[DFT (PBE)] rock-salt YN(0 0 1) surface, thickness t = 12.3 Å: surface energy = 0.99 J/m2
[DFT-LDA] ZrSe2 in P6_3/mmc, two-dimensional structure, 2L: electron affinity = 5.91 eV; vs expt.: ZrSe2 (P-3m1): electron affinity = 5.02 eV ((001) face, photoemission threshold minus known band gap)
[PBE+SOC] Nb4TaTiN6 in P3m1: density of states within about 0.4 eV of the Fermi level = 0.285 states/eV per atom
[DFT (PBE)] Cu3AgPt(11-20) surface in R3m, thickness t = 5.5 Å: work function = 4.48 eV
[hybrid DFT (HSE06)] ordered ZnS0.75Se0.25 in P3m1: calculated smallest direct gap = 2.821 eV
[MACE-MPA-0 (machine-learned potential)] TiS(11-20) surface in P-6m2, thickness t = 6.4 Å: surface energy = 1.37 J/m2
[MACE-MPA-0 (machine-learned potential)] B3N2As in Imm2 (remark: doubtful: it relaxed to a cell whose proportions differ from the given one's by over 8%): volume = 8.4 Å³/atom
[hybrid DFT (HSE06)] ZrNF in F-43m, (110) surface, 5.5 Å film: calculated smallest direct gap = 3.804 eV
[DFT (PBEsol)] Ge3C in P3m1: volume = 17.1 Å³/atom
[DFT-LDA] ordered CdS0.5Se0.5(11-20) surface in P3m1, thickness t = 8.4 Å: electron affinity = 4.39 eV
[SevenNet-l3i5 (machine-learned potential)] 1T-PtTe2(10-10) surface, thickness t = 3.5 Å: surface energy = 0.23 J/m2
[DFT (PBE)] Ge3N4 in I-43d, neutral N_i, supercell of 28 atoms: largest shift of a host atom = 0.958 Å
[vdW-DF2] AlMnGe, (100)-oriented film, roughly 10 Å in thickness, outermost Mn sites occupied by Cr: net magnetic moment = 0.75 μB/atom
[PET-MAD-S 1.6 (machine-learned potential)] ordered SnSe0.5S1.5 in P1: volume = 29.1 Å³/atom
[PBE+rVV10L] PbSO3 in P21/m, (010) surface, 10.8 Å film: calculated smallest direct gap = 3.073 eV
[optB88-vdW] Ga4Ti2Y in I4/mmm: density of states within about 0.2 eV of the Fermi level = 0.724 states/eV per atom
[r²SCAN+D3(BJ)] chalcopyrite ZnGeP2 in I-42d: mean electronic relative permittivity = 10.48, long-wavelength refractive index (mean over directions) = 3.237; vs expt.: electronic permittivity = 10.07 (chalcopyrite), refractive index = 3.1 (chalcopyrite, mid-infrared)
[DFT (PBE)] ordered Hf0.5Zr0.5O2(0 1 0) surface in Pc, thickness t = 15.7 Å (remark: doubtful: it includes the strain energy of another functional's geometry): surface energy = 1.19 J/m2
[HSE06@PBE] 3R-MoSe2 in R3m, two-dimensional structure, 2L: calculated smallest direct gap = 2.099 eV; vs expt.: bulk MoSe2 (P63/mmc): smallest direct gap = 1.54 eV (spectroscopic ellipsometry)
[vdW-DF-C09] ordered AgBr0.25Cl0.25I0.5 in I4mm, two-dimensional structure, 1 layer thick: cleavage energy = 0.37 J/m2
[HSE06@PBE] Re3Se4Cl in P-1, two-dimensional structure, 1 layer thick: calculated smallest direct gap = 2.108 eV
[DFT-LDA] CdCl2 in R-3m, two-dimensional structure, 1 layer thick: electron affinity = 3.92 eV
[DFT (PBEsol)] SiGe in Pmma, neutral Si vacancy, under -1.2% of biaxial strain in the (100) plane ({110} on the underlying cubic axes), 32-atom cell, Si-rich: formation energy = 2.90 eV
[DFT (PBE)] CdHgZnTe3 in Imm2, (010) surface, 4.6 Å film: calculated band gap = 1.53 eV
[DFT (PBEsol)] Sr3Zn6Sb2As4 in C2/m: density = 5.684 g/cm³, mean distance to the nearest neighbour = 2.655 Å, lattice constant a = 7.426 Å, lattice constant b = 12.84 Å, lattice constant c = 7.342 Å, β of the conventional cell = 90.72 °
[PET-MAD-S 1.6 (machine-learned potential)] NbVN2 in P-6m2: formation energy = -1.32 eV/atom
[DFT (PBE)] wurtzite CdS in P63mc, (10-10) surface, 14.3 Å film (remark: doubtful: it includes the strain energy of another functional's geometry): surface energy = 0.32 J/m2
[r²SCAN+SOC] ordered In0.5Ga0.5Te(11-20) surface in R-3m, thickness t = 4.2 Å (remark: doubtful: it includes the strain energy of another functional's geometry): surface energy = 0.08 J/m2
[DFT (PBE)] ordered GaP0.25As0.5Sb0.25(0 1 0) surface in Cm, thickness t = 6.2 Å: surface energy = 0.56 J/m2
[DFT (PBEsol)] NiSi(0 0 1) surface in Pmmn, thickness t = 9.4 Å: work function = 4.59 eV; vs expt.: NiSi (Pnma): work function = 4.82 eV
[PET-MAD-S 1.6 (machine-learned potential)] SnGeSc4Te8 in C222: volume = 30.4 Å³/atom
[DFT (PBEsol)] rutile HfO2 in P42/mnm, (001) surface, 6.4 Å film: electron affinity = 2.31 eV; vs expt.: HfO2 (phase not stated): electron affinity = 2.5 eV